Compound & Symmetry & experiment & Functional & Remark & top zone-centre optical mode [cm-1] \\
\hline
2H-copper aluminum oxide & - & CuAlO2 (delafossite, R-3m): highest zone-centre phonon 767 cm⁻¹ (powder, Raman spectroscopy) & r2SCAN0 & without LO-TO splitting & 899 \\
Tl$_2$SnO$_3$ & #62 & - & r2SCANh & without LO-TO splitting & 595 \\
BaZr$_6$O$_{13}$ & #2 & - & r2SCANh & without LO-TO splitting & 794 \\
HoTiTaO6 & P21/c & - & r2SCANh & without LO-TO splitting & 878 \\
PbTi2O6 & P-31m & - & B3LYP & without LO-TO splitting & 686 \\
YInSe3 & R3m & - & r2SCAN+rVV10 & without LO-TO splitting & 248 \\
beta-lithium gallate & - & - & r2SCAN meta-GGA & without LO-TO splitting & 715 \\
Cd4BeS5 & I-4 & - & HSE06 hybrid DFT & without LO-TO splitting & 486 \\
zircon-type lutetium phosphate & #141 & highest zone-centre phonon 1067 cm⁻¹ (295 K, micro-Raman) & r2SCAN meta-GGA & without LO-TO splitting & 1070 \\
zircon gadolinium vanadate & - & highest zone-centre phonon 884 cm⁻¹ (Raman) & r2SCAN+U & without LO-TO splitting & 904 \\
MgZn$_2$S$_3$ & #36 & - & HSEsol & without LO-TO splitting & 357 \\
GaAl2P3 & Cc & - & r2SCANh & without LO-TO splitting & 449 \\
LaGaTeO$_6$ & #149 & - & r2SCAN meta-GGA & without LO-TO splitting & 719 \\
orthorhombic copper niobate & - & - & r2SCAN+U & without LO-TO splitting & 908 \\
Bi$_4$TeS$_5$ & #12 & - & r2SCAN+rVV10 & without LO-TO splitting & 284 \\
normal spinel magnesium aluminate & - & highest zone-centre phonon 782 cm⁻¹ (cubic spinel, single crystal, Raman spectroscopy) & r2SCAN0 & without LO-TO splitting & 795 \\
PrLuO$_3$ perovskite & - & - & r2SCANh & without LO-TO splitting & 646 \\
CuZn$_2$GaS$_4$ & #82 & - & r2SCAN meta-GGA & without LO-TO splitting & 358 \\
Ca$_2$TaMoO$_6$ & #11 & - & r2SCAN+U & without LO-TO splitting & 816 \\
dysprosium oxide & #164 & Dy2O3 (Ia-3): highest zone-centre phonon 589 cm⁻¹ (powder, Raman) & PBE0 & without LO-TO splitting & 513 \\
BaLa$_4$Ti$_4$O$_{15}$ & #158 & - & HSE06 hybrid DFT & without LO-TO splitting & 808 \\
Ba$_4$Ti$_3$O$_{10}$ & #42 & - & r2SCANh & without LO-TO splitting & 666 \\
Y$_3$InO$_6$ & #148 & - & r2SCAN0 & without LO-TO splitting & 639 \\
Ba$_2$Ge$_3$O$_8$ & #14 & - & r2SCAN0 & without LO-TO splitting & 958 \\